First-principles data

Pd8Pt4TiZr3 (space group I4/mmm, tetragonal) by MS-B86bl (remark: doubtful: it includes the strain energy of another functional's geometry) => formation energy -0.9 eV/atom
MnCuBaSe3(110) surface (space group Cmcm, orthorhombic), 3.8 Å thin film by optB88-vdW => largest spin moment on one atom 3.946 μB
AlCr8Ta2Hf (space group P3m1, trigonal) by HSE => density of states within about 0.4 eV of the Fermi level 0.476 states/eV per atom
SnPb3Se4(100) surface (space group I4/mmm, tetragonal), 6.1 Å thin film by HISS => theoretical smallest direct gap 1.828 eV
Ir3PdYb2 (space group R-3m, rhombohedral) by SevenNet-l3i5 (machine-learned potential) => formation energy -0.6 eV/atom
CrWNb2C2(110) surface (space group P4mm, tetragonal), 6.7 Å thin film by HISS => work function 4.4 eV
GaRh2CaSi(100) surface (space group P4/nmm, tetragonal), 4.1 Å thin film by HISS (remark: doubtful: it includes the strain energy of another functional's geometry) => surface energy 1.4 J/m2
P (space group Amm2), neutral P vacancy (site 1 of 4), 24-atom cell by r2SCAN+D3(BJ) => mean outward shift of the defect site's first shell of neighbours -0.102 Å, largest shift of a host atom 0.102 Å
Rb2ZrBr6, (111) film, about 12 Å thick (on the ordered crystal's own axes) by PBEsol+SOC => electron affinity 3.6 eV
CoMg15 (space group P-6m2, hexagonal), Li atom occupying a Mg lattice site (site 5 of 5), on 1 of 45 sublattice sites by AM05 (remark: doubtful: it includes the strain energy of another functional's geometry) => substitution energy 0.1 eV
FeVTa2(110) surface (space group P4/mmm, tetragonal), 8.7 Å thin film by MGGAC => density of states within about 0.2 eV of the Fermi level 0.878 states/eV per atom, spin polarisation near the Fermi level -13.64 %, largest spin moment on one atom 1.745 μB
ordered Sr4As0.5P2.5 (space group I-4, tetragonal), neutral P monovacancy (site 2 of 2), 28-atom supercell by HSE => density of states within about 0.4 eV of the Fermi level 0.397 states/eV per atom
LaRh2Zn5 (space group Immm) by r2SCAN+D3(BJ) => volume 17 Å³/atom
AlCo3Nb2 (space group P63/mmc, hexagonal) by r2SCAN+rVV10 => density of states within about 0.4 eV of the Fermi level 1.182 states/eV per atom
half-Heusler BiAuCa(110) surface, 19.4 Å thin film by r²SCAN => density of states within about 0.2 eV of the Fermi level 0.135 states/eV per atom
Al2Zn4Ag3 (space group C2/m, monoclinic) by MVS => density of states within about 0.4 eV of the Fermi level 0.280 states/eV per atom
K2RbI3 (space group P-3m1, trigonal), neutral Rb on the K site, pure-element reservoirs, 24-atom supercell by PET-OMat-S (machine-learned potential) => formation energy 0.0 eV
TlCs2Sb(100) surface (space group Imm2, orthorhombic), 9.2 Å thin film by HSE => surface energy 0.2 J/m2
VZrSe4 (space group P2/m, monoclinic) by rVV10 => density of states within about 0.4 eV of the Fermi level 0.558 states/eV per atom, spin polarisation near the Fermi level 68.74 %, largest spin moment on one atom 1.259 μB
Sn6InNi4(001) surface (space group I-42m, tetragonal), 14.1 Å thin film by r²SCAN => work function 4.6 eV
HfZrCSb (space group P63mc), neutral C interstitial, 32-atom cell by r²SCAN => density of states within about 0.4 eV of the Fermi level 0.416 states/eV per atom
Mg3Ca5C16 (space group Fmmm, orthorhombic) by GGA-PBEsol => volume 15 Å³/atom
Ga5Ba5Si (space group P-6m2, hexagonal), neutral Si interstitial, 33-atom supercell by GGA-PBEsol => density of states within about 0.4 eV of the Fermi level 0.461 states/eV per atom
Al2Ga2Mg(100) surface (space group I4/mmm, tetragonal), 6.2 Å thin film by r²SCAN => mean distance to the nearest neighbour 2.622 Å, distance between the film's outermost nuclei 4.467 Å, shortest distance between two atoms 2.441 Å
NaBeP (space group P-6m2), (11-20) surface, 14.6 Å film by DFT-LDA => ionization energy 4.1 eV
boron monoselenide, two-dimensional structure by HSE03 => electron affinity 2.7 eV
V2CaO5 (space group P21/m, monoclinic), H atom occupying an O lattice site (next to 3 V), on 1 of 20 sublattice sites by HSE => lattice constant a 3.548 Å, lattice constant b 11.33 Å, lattice constant c 5.022 Å, mean distance from the doped site to its 3 nearest neighbours 1.963 Å, change in volume per atom 0.032 %
ZnCdSSe (space group Pmm2, orthorhombic), Ga atom occupying a Zn lattice site (site 2 of 3), on 1 of 6 sublattice sites by r²SCAN => theoretical widest gap near the Fermi level 1.192 eV, theoretical gap between filled and empty levels 0.000 eV; vs experiment: Cd0.5Zn0.5S0.5Se0.5 (wurtzite, P63mc): band gap = 2.45 eV (film, 300 K, optical transmission)
Cu2RuBa3O9 (space group P-3m1, trigonal), neutral Cu monovacancy, 30-atom supercell by r²SCAN (remark: doubtful) => mean outward shift of the defect site's first shell of neighbours 0.172 Å, largest shift of a host atom 0.218 Å
Cu2AgPSe4(100) surface (space group I-42m, tetragonal), 8.6 Å thin film by DFT-LDA => electron affinity 4.5 eV
Au7Pd3 (space group C2/m, monoclinic), neutral Pd monovacancy (next to 12 Au), 30-atom supercell by BEEF-vdW => density of states within about 0.4 eV of the Fermi level 0.368 states/eV per atom
K5HBr4 (space group I4/mmm, tetragonal) by GGA-PBEsol => mean electron effective mass 0.42 m_e